{"compound": "BaZrN₂", "space_group": "P4/nmm", "system": "P = 4 GPa", "lab value": "BaZrN2 (P4/nmm) at ambient pressure: smallest direct gap = 1.99 eV (298 K, diffuse reflectance)", "method": "HSE06", "computed lowest direct band-gap energy E_dir [eV]": 2.022}
{"compound": "beta-indium(II) selenide", "space_group": "P6₃/mmc", "system": "ε_[11̄00] = +2%, uniaxial", "lab value": "unstrained InSe (P63/mmc): band gap = 1.34 eV (single crystal, 17 K, optical absorption edge)", "method": "LDA", "computed lowest direct band-gap energy E_dir [eV]": 0.162}
{"compound": "NaAlAsH", "space_group": "P63mc", "method": "HSE06", "computed lowest direct band-gap energy E_dir [eV]": 3.350}
{"compound": "LiHfNO", "space_group": "Pmmn", "method": "OFR2", "computed lowest direct band-gap energy E_dir [eV]": 2.051}
{"compound": "In₅P₂As₂Sb", "space_group": "Cm", "system": "under uniaxial strain of +1.6% in the [100] direction, other dimensions fixed", "method": "HSE06", "computed lowest direct band-gap energy E_dir [eV]": 0.306}
{"compound": "ScInW2N6", "space_group": "Pm", "system": "-1% biaxial strain in the (100) plane", "method": "HSE06", "computed lowest direct band-gap energy E_dir [eV]": 2.602, "E(ε) − E(0) [meV per atom]": 2.046, "mean in-plane stress (negative in compression) [GPa]": -2.331}
{"compound": "Mg₄ZnO₅", "space_group": "Immm", "system": "-3% biaxial (010) strain at constant perpendicular cell length", "method": "HSE06", "computed lowest direct band-gap energy E_dir [eV]": 5.982}
{"compound": "stannous iodide", "space_group": "P3m1", "system": "with the lattice vectors of PbI₂", "lab value": "SnI2 (layered 2H-PbI2 type (1T) monolayer, P-3m1): band gap = 2.9 eV (monolayer, film, scanning tunnelling spectroscopy)", "method": "DD-r2SCANH", "computed lowest direct band-gap energy E_dir [eV]": 2.845}
{"compound": "Cs₃Ag₃P₂", "space_group": "R3̄m", "method": "SCAN0", "computed lowest direct band-gap energy E_dir [eV]": 2.974}
{"compound": "K₂CdPbO₄", "space_group": "P2/m", "method": "GW (G0W0 from r2SCAN)", "computed lowest direct band-gap energy E_dir [eV]": 2.277}
{"compound": "InAl3P4", "space_group": "P-4m2", "system": "at 2 GPa", "method": "GLLB-SC", "computed lowest direct band-gap energy E_dir [eV]": 2.681}
{"compound": "Cs2CaS2", "space_group": "Ibam", "system": "on the lattice of Cs2CaSe2", "method": "DD-PBE0", "computed lowest direct band-gap energy E_dir [eV]": 4.550}
{"compound": "Ba2Cu2Cd2S5", "space_group": "C2/m", "system": "-2% uniaxial strain along [001]", "lab value": "unstrained Ba2Cu2Cd2S5 (C2/m): band gap = 2.21 eV (UV-vis diffuse reflectance)", "method": "DD-RSH-CAM+SOC", "computed lowest direct band-gap energy E_dir [eV]": 2.687}
{"compound": "MgCd₃S₃Se", "space_group": "P3m1", "system": "P = 4 GPa", "method": "HSE03", "computed lowest direct band-gap energy E_dir [eV]": 1.938}
{"compound": "MoSnS₂Te₂", "space_group": "C2", "method": "r²SCAN", "computed lowest direct band-gap energy E_dir [eV]": 0.978}
{"compound": "In₂Ga₂AlAs₅", "space_group": "R3m", "method": "HSE06", "computed lowest direct band-gap energy E_dir [eV]": 0.719, "directional harmonic mean hole mass ⟨1/m_h*⟩⁻¹ [m0]": 0.130}
{"compound": "SrPdO₃", "space_group": "C2/m", "method": "HSE06", "computed lowest direct band-gap energy E_dir [eV]": 3.440}
{"compound": "PbCdSe2", "space_group": "R3m", "system": "on the lattice of HgCdSe2", "method": "HISS+SOC", "computed lowest direct band-gap energy E_dir [eV]": 1.486}
{"compound": "strontium monoxide", "space_group": "P6₃/mmc", "system": "starting from the P63/mmc structure", "lab value": "SrO (NaCl structure, Fm-3m): smallest direct gap = 5.79 eV (2 K, at X)", "method": "PBEsol", "computed lowest direct band-gap energy E_dir [eV]": 2.609}
{"compound": "GaAl₇N₈", "space_group": "Cmmm", "system": "biaxial ε_∥ = -1%, (001) plane", "method": "HSE06", "computed lowest direct band-gap energy E_dir [eV]": 5.306}
{"compound": "aluminium sulphide", "space_group": "Pbcn", "system": "with the lattice vectors of Ga₂S₃", "lab value": "unstrained Al2S3 (P61): band gap = 4.1 eV", "method": "GW (G0W0 from r2SCAN)", "computed lowest direct band-gap energy E_dir [eV]": 3.941}
{"compound": "Mg₄ZnCdS₆", "space_group": "C2/m", "system": "P = 15 GPa", "method": "HSE06", "computed lowest direct band-gap energy E_dir [eV]": 2.858}
{"compound": "BaP", "space_group": "P6̄2m", "system": "with the lattice vectors of CaP", "method": "HSE03+SOC", "computed lowest direct band-gap energy E_dir [eV]": 0.339}
{"compound": "SnPtS₃Se", "space_group": "Cm", "system": "under uniaxial strain of +3% in the [001] direction, other dimensions fixed", "method": "r2SCAN+D3(BJ)", "computed lowest direct band-gap energy E_dir [eV]": 1.251}
{"compound": "MgZn3S4", "space_group": "R3m", "lab value": "Zn0.75Mg0.25S (alloy, P63mc): band gap = 3.95 eV (film, 300 K, optical transmission)", "method": "HSE06", "computed lowest direct band-gap energy E_dir [eV]": 3.417}
{"compound": "lanthanum scandium oxide", "space_group": "Imma", "lab value": "LaScO3 (Pnma): band gap = 6.0 eV (onset of optical conductivity)", "method": "r²SCAN", "computed lowest direct band-gap energy E_dir [eV]": 4.545}
{"compound": "GaAlN₂", "space_group": "Pmc2₁", "system": "biaxial ε_∥ = -1%, (001) plane", "method": "vdW-DF", "computed lowest direct band-gap energy E_dir [eV]": 3.399}
{"compound": "AgScGeO₄", "space_group": "I4̄", "system": "with the lattice vectors of AgAlGeO₄", "method": "DD-RSH-CAM", "computed lowest direct band-gap energy E_dir [eV]": 5.883}
{"compound": "Cd3Zn2S4Se", "space_group": "R3m", "method": "PBE0+SOC", "computed lowest direct band-gap energy E_dir [eV]": 2.255}
{"compound": "thortveitite-type indium pyrosilicate", "method": "evGW0@r2SCAN", "computed lowest direct band-gap energy E_dir [eV]": 5.646}
{"compound": "α-germanium(II) telluride", "space_group": "R3m", "system": "-2.4% biaxial (101̄0) strain at constant perpendicular cell length", "method": "r2SCAN0", "computed lowest direct band-gap energy E_dir [eV]": 1.435}
{"compound": "In₂B₂P₃As", "space_group": "R3m", "method": "HISS", "computed lowest direct band-gap energy E_dir [eV]": 0.363, "directional harmonic mean hole mass ⟨1/m_h*⟩⁻¹ [m0]": 0.226}